Computed values

With GGA-PBEsol, we obtain for Cu₂CdSnTe₄ (P1) (remark: doubtful: it relaxed to a cell whose proportions differ from the given one's by over 8%) a volume of 29.5 Å³ per atom.
With GGA-PBEsol, we obtain for HfZrPt₂Pd₄ (P4/mmm) a density of states within about 0.2 eV of the Fermi level of 0.246 states/eV per atom.
Calculations on HfTi₂SnS₈ (P3m1) (at p = 2 GPa) with r2SCAN+D3(BJ) yield a hole mass (harmonic mean over directions) of 0.814 m_e.
With GAM, we obtain for YCu₄Al₂ (I4/mmm) ((001) plane strained biaxially by -3.6%) a volume of 14.5 Å³ per atom.
Calculations on C₂H₄N₂O₂ (P2₁/c) with MN12-SX yield a calculated band gap of 4.84 eV.
Calculations on SnGeSi₃ (Imm2) with PET-OMat-S (machine-learned potential) yield an elastic Debye temperature of 388.3 K.
With HSE, we obtain for In₅GaTe₈ (I4̄) ([001] axis strained uniaxially by +3%) a calculated band gap of 0.00 eV.
With HSE06+D3, we obtain for ZrSn₂PtSe₈ (P2/m) a calculated band gap of 0.93 eV.
With r2SCAN+D3(BJ), we obtain for α-CO (-3.6% strain along the [001] axis, no transverse cell relaxation) an onset of strong absorption (10 per μm) of 6.342 eV, a reflectance at 589 nm of 3.285 %, a refractive index at 589 nm of 1.443, an extinction coefficient at 589 nm of 0.000, a refractive index at 193 nm of 1.929 and an extinction coefficient at 193 nm of 0.247. In experiments on CO (P213), the refractive index is 1.3 (film, at 632.8 nm, 20 K, laser interferometry).
With r²SCAN, we obtain for cubic perovskite BaNbO₃ a density of states within about 0.2 eV of the Fermi level of 0.253 states/eV per atom.
With SevenNet-0 (machine-learned potential), we obtain for MnFe (C2/m) a volume of 10.7 Å³ per atom.
Calculations on KHgSe (C2/m) with GGA-PBEsol (remark: doubtful) yield a mean electronic relative permittivity of 7.659 and a long-wavelength refractive index (mean over directions) of 2.767.
With BEEF-vdW, we obtain for CCl₃F₃Si (C2/m) a volume of 22.1 Å³ per atom. As measured, it has a volume of 21.24 Å³/atom (diffraction).
With GGA-PBEsol, we obtain for Ta₄Co₇Ag (R3̄m) ([11̄00] axis strained uniaxially by -1%) a volume of 12.8 Å³ per atom.
Calculations on Zr₂Ag (I4/mmm) with r²SCAN yield a volume of 21.3 Å³ per atom. In experiments on it, the volume is 21.08 Å³/atom (diffraction).
Calculations on PuGa₂ (P6/mmm) ((112̄0) plane strained biaxially by +2.25%) with DFT-LDA yield a magnetic moment of 1.81 μB per atom.
With MS2, we obtain for RuCuAl3 (I4mm) (+6.75% shear strain between [110] and [001]) a density of states within about 0.2 eV of the Fermi level of 0.214 states/eV per atom, an energy relative to the unstrained cell of 21.50 meV/atom and a shear stress of 7.682 GPa.
Calculations on RuMn₂Al₃ (P4/mmm) with DFT-LDA yield a magnetic moment of 0.66 μB per atom.
Calculations on PdGeTe₄ (P2/m) with HSE06+D3(BJ) yield a calculated band gap of 0.00 eV.
Calculations on YIrAgAl₅ (C2/m) with r2SCAN+D3(BJ) yield a density of states within about 0.4 eV of the Fermi level of 0.308 states/eV per atom.
With r²SCAN, we obtain for Mg₄RhNi₂Ag (R3̄m) a lattice constant a of 4.386 Å, a lattice constant c of 21.54 Å, a density of 5.907 g/cm³ and a mean distance to the nearest neighbour of 2.630 Å.
Calculations on SrSiOSe₂ (P2₁2₁2₁) with GGA-PBEsol yield a volume of 22.9 Å³ per atom.
With rev-vdW-DF2, we obtain for Cu2CrSe4 (Aem2) a density of states within about 0.4 eV of the Fermi level of 0.589 states/eV per atom, a spin polarisation near the Fermi level of 24.05 %, a largest spin moment on one atom of 1.205 μB and an energy relative to the I-42m order of 135.1 meV/atom.
Calculations on Ni4B3 (Pnma) with GGA-PBEsol yield a volume of 8.2 Å³ per atom. As measured, it has a volume of 8.36 Å³/atom (diffraction).
With r²SCAN, we obtain for Zn₂HfZrN₄ (P2/m) a static dielectric constant of 91.4.
With r2SCAN+rVV10, we obtain for Nb2MoSe4Te2 (P3m1) a magnetic moment of 0.19 μB per atom.
With PET-OMat-S (machine-learned potential), we obtain for Cd₆SSe₄Te (P3m1) a formation energy of -0.44 eV per atom.
With PET-OMat-S (machine-learned potential), we obtain for CrMnCo4Al2 (R-3m) a bulk modulus of 188 GPa.
Calculations on ZrSi₂ (P6₄22) (fixed TaSi₂ cell) with r²SCAN yield a calculated band gap of 0.00 eV. Experimentally, unstrained ZrSi2 (phase not stated) has a band gap of 0 eV (metallic, no gap).
With GGA-PBEsol, we obtain for Ba₂EuSb₂ (P3̄m1) (remark: without LO-TO splitting) a highest zone-center phonon of 124 cm⁻¹.
With PET-MAD-S 1.6 (machine-learned potential), we obtain for CdSb₂ (I4₁22) a formation energy of -0.04 eV per atom.
With r²SCAN, we obtain for CrTa₂Se₄ (C2/m) a density of states within about 0.2 eV of the Fermi level of 0.417 states/eV per atom, a spin polarisation near the Fermi level of 39.84 % and a largest spin moment on one atom of 3.455 μB.